{"compound": "Ba2Pb", "space_group": "Fm-3m", "method": "HSE06", "calculated Eg (direct) [eV]": 0.45}
{"compound": "potassium barium antimonide (KBaSb)", "space_group": "P-62m, no. 189", "method": "r2SCAN", "net magnetic moment μ [μ_B/atom]": 0.0}
{"compound": "scandium manganese phosphide (ScMnP)", "space_group": "P4/nmm, no. 129", "method": "r2SCAN", "calculated E_gap [eV]": 0.0}
{"compound": "MnVO4", "space_group": "P21/c", "method": "r2SCAN+rVV10", "net magnetic moment μ [μ_B/atom]": 0.7}
{"compound": "MnFe2AlO4(OH)4", "space_group": "P21, no. 4", "method": "r2SCAN", "maximum local moment m_max [μB]": 3.80, "net magnetization [T]": 0.00, "magnetic energy difference ΔE = E_other − EFM (lowest-energy other order) [meV per magnetic atom]": -191}
{"compound": "lithium magnesium manganese telluride (LiMgMn2Te4)", "space_group": "I-42m, no. 121", "method": "PBE", "net magnetic moment μ [μ_B/atom]": 0.0}
{"compound": "silver nickel iron oxide (Ag2NiFeO4)", "space_group": "C2/m, no. 12", "method": "r2SCAN+U", "calculated E_gap [eV]": 0.0}
{"compound": "lead tantalum oxide (Pb3Ta4O13)", "space_group": "R3m, no. 160", "method": "HSE06", "calculated Eg (direct) [eV]": 4.16}
{"compound": "SnP2S6", "space_group": "R3, no. 146", "method": "r2SCAN", "volume [Å³ per atom]": 24}
{"compound": "K2Sc2SnS6", "space_group": "P-31m", "method": "PBE", "ΔEf [eV per atom]": -1.4}
{"compound": "NaLi2As", "space_group": "P-3m1", "method": "r2SCAN+rVV10", "ΔEf [eV per atom]": -0.7}
{"compound": "TaVMn intermetallic", "space_group": "Imma, no. 74", "method": "r2SCAN", "decomposition energy (negative if stable) [meV per atom]": 5, "electronic density of states at the Fermi level N(EF) [per eV per atom]": 0.51}
{"compound": "lithium iron oxide (Li2FeO3)", "space_group": "Cc, no. 9", "method": "PBEsol+U", "static k value": 32}
{"compound": "TbBi2O4I", "space_group": "P4/mmm", "method": "PBE", "ρ_calc [g/cm³]": 8.36, "decomposition energy (negative if stable) [meV per atom]": -50}
{"compound": "lanthanum actinium fluoride (LaAcF6)", "space_group": "P21/m, no. 11", "method": "Slack's formula on PBEsol's elastic constants", "κL (Slack, 300 K) [W/m-K]": 2.3}
{"compound": "WO3", "space_group": "P6mm", "method": "r2SCAN", "ρ_calc [g/cm³]": 6.74, "decomposition energy (negative if stable) [meV per atom]": 13, "cohesive energy Ec [eV per atom]": 6.42, "experiment": "WO3 (P21/c): density = 7.16 g/cm³ (specific gravity), cohesive energy = 6.3217 eV per atom (enthalpy of atomisation at 298.15 K)"}
{"compound": "sodium copper antimonide (Na2CuSb)", "space_group": "F-43m, no. 216", "method": "HSE06", "calculated Eg (direct) [eV]": 0.58, "ρ_calc [g/cm³]": 4.68, "decomposition energy (negative if stable) [meV per atom]": 136}
{"compound": "SmCoBi intermetallic", "space_group": "F-43m, no. 216", "method": "r2SCAN", "ΔEf [eV per atom]": -0.4}
{"compound": "zirconium titanium sulfide (ZrTi2S6)", "space_group": "P-31m, no. 162", "method": "r2SCAN+rVV10", "ΔEf [eV per atom]": -1.6}
{"compound": "lithium lead oxide (Li2PbO2)", "space_group": "Imm2, no. 44", "method": "HSE06+D3", "volume [Å³ per atom]": 11}
{"compound": "rhodium niobium oxide (RhNbO4)", "space_group": "Cmm2, no. 35", "method": "r2SCAN", "volume [Å³ per atom]": 11}
{"compound": "manganese iron technetium oxide (MnFe2TcO6)", "space_group": "R3, no. 146", "method": "r2SCAN+U", "maximum local moment m_max [μB]": 4.03, "magnetic energy difference ΔE = E_other − EFM (lowest-energy other order) [meV per magnetic atom]": -233}
{"compound": "CsSiF5", "space_group": "Pnma, no. 62", "method": "r2SCAN", "ΔEf [eV per atom]": -3.4}
{"compound": "sodium yttrium copper oxide (NaYCu2O4)", "space_group": "P4/mmm, no. 123", "method": "r2SCAN+rVV10", "shear modulus μ [GPa]": 59.1, "Young's modulus of elasticity [GPa]": 152}
{"compound": "HeCs2SiF6", "space_group": "Fm-3m, no. 225", "method": "r2SCAN0", "calculated E_gap [eV]": 11.3}
{"compound": "calcium nickel boride (CaNi4B)", "space_group": "P6/mmm, no. 191", "method": "r2SCAN", "ρ_calc [g/cm³]": 6.48, "decomposition energy (negative if stable) [meV per atom]": -10, "cohesive energy Ec [eV per atom]": 4.76, "electronic density of states at the Fermi level N(EF) [per eV per atom]": 0.52}
{"compound": "cesium sodium arsenide (Cs2NaAs7)", "space_group": "P21, no. 4", "method": "r2SCAN+rVV10", "volume [Å³ per atom]": 33, "experiment": "Cs2NaAs7 (P21/c): volume = 32.60 Å³/atom (200 K, diffraction)"}
{"compound": "YC7I2", "space_group": "C2/m", "method": "r2SCAN+rVV10", "ΔEf [eV per atom]": -0.4}
{"compound": "cesium thallium selenide (CsTlSe)", "space_group": "C2/m, no. 12", "method": "r2SCAN+rVV10", "net magnetic moment μ [μ_B/atom]": 0.0}
{"compound": "cubic antiperovskite Ba3BiN", "method": "r2SCAN+rVV10", "ρ_calc [g/cm³]": 6.30, "decomposition energy (negative if stable) [meV per atom]": 62, "cohesive energy Ec [eV per atom]": 3.83}
{"compound": "Tl2MnPdF6", "space_group": "P4/mmm", "system": "transition: Néel", "method": "PBE force theorem", "Curie–Weiss temperature from the magnetic force theorem [K]": -288, "magnon bandwidth from the magnetic force theorem [meV]": 443, "force-theorem magnon velocity [km s⁻¹]": 32.6}
{"compound": "LiCu2Ga intermetallic", "space_group": "Fm-3m, no. 225", "method": "r2SCAN", "ρ_calc [g/cm³]": 6.87, "decomposition energy (negative if stable) [meV per atom]": 6, "cohesive energy Ec [eV per atom]": 3.24, "electronic density of states at the Fermi level N(EF) [per eV per atom]": 0.26}